r²SCAN gives Hf2TiN [Cmmm] a ρ_calc of 10.61 g/cm^3, a nearest-neighbor distance averaged over all atoms of 2.177 Å, a unit-cell edge length a of 4.568 Å, a cell parameter along the b axis of 9.172 Å, a unit cell dimension c of 3.129 Å and a mean Ti–neighbor distance (2 nearest neighbors) of 2.284 Å. GGA-PBEsol gives SrMgCoGa2 [No. 123] an elastic constant C13 of 7.72 GPa, an elastic constant C33 of 155.4 GPa, an elastic constant C44 of 17.92 GPa, a Γ-point frequency of the computational cell's topmost phonon branch of 397.1 cm^-1, a Poisson's ratio from the Hill-averaged bulk and shear moduli of 0.263 and a speed of sound (longitudinal, polycrystalline) of 4.747 km/s. PBEsol+DMFT predicts that Ti4Fe3Ir [No. 123] has a largest lasting magnetic moment of any d shell in the paramagnetic regime of 0.340 μ_B, a largest instantaneous d-shell magnetic moment of 1.694 μ_B and a quasiparticle mass renormalisation of 1.404. BLYP predicts that MoAl5 [No. 182] has a density of electronic states g(E) within roughly 0.4 eV on either side of the Fermi level of 0.214 states/eV per atom. HSE predicts that Cu2C2N2SeS [P3m1] (2 + 2 superlattice) has a hole effective mass (harmonic mean over directions) of 0.693 m₀. OFR2 predicts that Cs2Cd2PSb [No. 99] (remark: doubtful: the gap is so narrow that the bands may be crossed or inverted) has a calculated band-gap energy of 0.04 eV. MEAM (force field) predicts that Mn3Co [P-6m2] has an isotropic shear modulus μ (Hill approximation) of 44.63 GPa, a Young's modulus E in the Hill approximation of 122.0 GPa, an elastic constant C11 of 225.7 GPa, an elastic constant C12 of 126.3 GPa, an elastic constant C13 of 109.7 GPa and an elastic constant C33 of 233.9 GPa. r2SCAN+rVV10 gives tetragonal Cr2B a cell volume per atom of 9.2 Å^3/atom. Experiment gives it a volume of 9.67 Å³/atom (diffraction). LDA (VWN) gives a freestanding sheet of TaS2 (two layers, turned 180°, S over Ta) a density of electronic states g(E) within roughly 0.2 eV on either side of the Fermi level of 0.791 states/eV per atom. AM05 gives Hf2Ge [No. 140] a formation energy of -0.73 eV/atom. PET-OMAD-S (machine-learned potential) predicts that LiMgYAg [No. 25] (2 + 2 superlattice) has a B_0 of 46 GPa. r²SCAN gives a freestanding sheet of CoSe a work function of 4.49 eV. HSE06+BSE predicts that Rb2LaReN4 [I-4] (remark: doubtful) has an electron–hole binding energy of the lowest direct excitonic state of 0.556 eV and an excitation energy of the lowest-lying bright excitonic state of 2.514 eV. GGA-PBEsol gives delafossite CuGaO2 (remark: doubtful) a hole effective mass (harmonic mean over directions) of 1.431 m₀. TPSS predicts that CsScCdS3 [No. 63] has a threshold energy for strong absorption (10 per micrometer) of 2.795 eV, a 589 nm reflectivity of 21.89 %, a n at 589 nm of 2.758, an optical constant k at λ = 589 nm of 0.006, a n at 193 nm of 1.835 and an optical constant k at λ = 193 nm of 1.345. r²SCAN predicts that LaRhBN [No. 129] has a calculated band-gap energy of 0.00 eV.